Computed values

Compound  Symmetry  Case  Method  Calculated minimum direct energy gap [eV]  observed
trigonal AlGa2PAs2  P3m1, No. 156  -0.75% biaxial strain parallel to (0001)  RS-DDH  1.804  -
SrGa2O4  P21  -  r2SCAN+D3(BJ)  3.749  -
rhombohedral Mg2SSe  R-3m, No. 166  (0001) in-plane biaxial strain of +1%, no out-of-plane cell relaxation  GW (G0W0@PBE)  4.007  -
RbKCaH4  I4mm  -  PBEsol  3.207  -
SrZnO2  Cmcm  on the lattice of BaZnO2  rev-vdW-DF2  1.595  SrZnO2 (Pnma): band gap = 3.95 eV (nanostructure, optical absorption edge)
trigonal InLiRbCsH6  P3m1, No. 156  -0.8% biaxial strain parallel to (0001)  GLLB-SC  4.069  -
orthorhombic vanadium oxide (V2O5)  Fdd2, No. 43  -  DD-r2SCANH  6.144  V2O5 (Pmmn): smallest direct gap = 2.3 eV (powder, diffuse reflectance)
trigonal Ga3N2P  P31m, No. 157  -  r2SCANh  1.101  -